| compound | symmetry | case | method | remark | result | expt. |
|---|---|---|---|---|---|---|
| TaBiLaKO6 | No. 99 | - | MACE-MPA-0 (machine-learned potential) | without LO-TO splitting | maximum zone-center phonon frequency (no LO-TO splitting) 699 cm^-1 | - |
| PaYO4 | No. 141 | - | AM05 | - | conduction-band effective mass 2.18 mₑ | - |
| Ca3CTe | No. 221 | uniaxially strained by -0.75% along [001] | RPBE | - | lowest ω_opt(Γ) (< 0 if imaginary) 61.06 cm^-1 | - |
| magnesium silicon nitride (MgSiN2) | No. 156 | biaxially strained by +0.5% in the (0001) plane | HSE06 | - | computed lowest direct bandgap 2.676 eV | MgSiN2 (Pna21): smallest direct gap = 6.35 eV (film, optical transmittance) |
| LaAgO2 | No. 166 | - | GW (G0W0 from PBE) | - | computed lowest direct bandgap 3.973 eV | - |
| Pd2SrAs2 | No. 139 | - | PBE | - | DOS within ~0.2 eV of E_F 0.411 states/eV per atom | - |
| Al4P2AsSb | No. 25 | - | PBEsol | - | a 4.026 Å; b-axis length 8.060 Å; c 5.682 Å; mass density 3.301 g cm⁻³; average nearest-neighbor distance 2.435 Å; minimum first-shell distance around Sb 2.597 Å | - |
| GaF3 | R-3c | - | PW91 | - | computed lowest direct bandgap 5.117 eV | band gap = 9.8 eV |
| TiZrBa2O6 | No. 25 | - | r²SCAN | - | conduction-band effective mass 1.88 mₑ | - |
| GeTe | P63mc | - | r²SCAN+rVV10 | - | ΔH_f 0.2 eV/atom | GeTe (R3m): formation enthalpy = -0.169 eV/atom (298 K) |
| InScYN3 | No. 156 | - | PBE | - | lowest ω_opt(Γ) (< 0 if imaginary) 99.04 cm^-1; ⟨ε_∞⟩ 9.355 | - |
| ScNbP2Cl2 | Pm | on the lattice of ScNbP2Br2 | HSE06 | - | computed band gap 1.4 eV | - |
| Sn3Si | P-4m2 | - | MS2 | - | V/N 31 Å^3/atom | - |
| TaTiGe2Si2 | No. 22 | - | PBEsol | - | V/N 15 Å^3/atom | - |
| Ir2Ag3LiO6 | No. 12 | -3% [010] uniaxial strain, lateral dimensions fixed | r²SCAN | - | magnetic moment 0.2 Bohr magnetons per atom | - |
| NiAs-type manganese selenide | No. 194 | biaxially strained by +3% in the (0001) plane | PBE+U | - | lowest ω_opt(Γ) (< 0 if imaginary) 87.18 cm^-1 | - |
| ordered Mg0.25Zn0.75O | No. 160 | ε_biax = -1.5% in the (10-10) plane, all other strains zero | PET-OMAD-S (machine-learned potential) | - | E(ε) − E(0) 5.228 meV/atom; half-trace of the in-plane stress tensor (compression negative) -4.846 GPa | - |
| ZnHgSeTe | No. 156 | biaxially strained by +1.5% in the (11-20) plane | PBEsol | - | a 4.343 Å; c 7.166 Å; mass density 6.804 g cm⁻³; average nearest-neighbor distance 2.560 Å; minimum first-shell distance around Zn 2.458 Å; longest Zn–neighbour distance in the first coordination sphere 2.656 Å | - |
| antimony selenide (Sb2Se3) | No. 62 | biaxially strained by +0.75% in the (100) plane | HSE06@PBE | - | computed lowest direct bandgap 1.257 eV | unstrained Sb2Se3 (orthorhombic, Pnma): smallest direct gap = 1.17 eV (298 K) |
| NiPdTi2Si4 | No. 6 | - | WC | doubtful | DOS within ~0.2 eV of E_F 0.330 states/eV per atom | - |
| Ca2In2O5 | C2/c | - | r²SCAN | - | speed of sound (longitudinal, polycrystalline) 5.937 km s⁻¹; transverse elastic wave velocity in the polycrystal 3.122 km s⁻¹; θ_D from the mean sound velocity 434.5 K | - |
| ordered Ta1.5Nb1.5C2 | No. 156 | - | LDA | doubtful: it includes the strain energy of another functional's geometry | ΔH_f -0.4 eV/atom | - |
| GaCuBaP2 | No. 119 | - | SevenNet-0 (machine-learned potential) | - | V/N 21 Å^3/atom | - |
| SnK4P2 | No. 166 | - | PET-OMat-S (machine-learned potential) | - | elastic tensor component C44 7.39 GPa; Poisson's ratio (Voigt–Reuss–Hill average) 0.259; speed of sound (longitudinal, polycrystalline) 3.286 km s⁻¹; transverse elastic wave velocity in the polycrystal 1.875 km s⁻¹; θ_D from the mean sound velocity 184.4 K | - |
| ordered ZnS0.5Te0.5 | No. 160 | biaxially strained by +0.8% in the (0001) plane | PET-OMAD-S (machine-learned potential) | - | E(ε) − E(0) 1.014 meV/atom; half-trace of the in-plane stress tensor (compression negative) 0.913 GPa | - |
| H4FePtO4 | No. 10 | - | rVV10 | - | DOS within ~0.2 eV of E_F 0.273 states/eV per atom; spin polarization around the Fermi energy -19.41 %; largest local spin magnetic moment μ_spin 3.366 μ_B | - |
| Ga4FeMnO8 | No. 216 | -3.6% [110] uniaxial strain, lateral dimensions fixed | PBEsol | not the ground state; doubtful | DOS within ~0.4 eV of E_F 0.205 states/eV per atom; spin polarization around the Fermi energy -96.20 % | - |
| SnGeSb4Te8 | No. 8 | ε_biax = -1.5% in the (100) plane, all other strains zero | PBE+D3(BJ) | - | E(ε) − E(0) 5.009 meV/atom; half-trace of the in-plane stress tensor (compression negative) -1.758 GPa | - |
| GeSi11 | No. 8 | - | optB88-vdW | doubtful | conduction-band effective mass 0.27 mₑ | - |
| ordered Ge2.5Si0.5N4 | No. 82 | - | PBEsol | - | conduction-band effective mass 0.24 mₑ | - |
| Al4CdMgO8 | No. 216 | - | PBEsol | - | V/N 10 Å^3/atom | - |
| AlIn3B2N6 | No. 8 | pressurized to 10 GPa | PBE0@PBE | - | computed band gap 2.5 eV | - |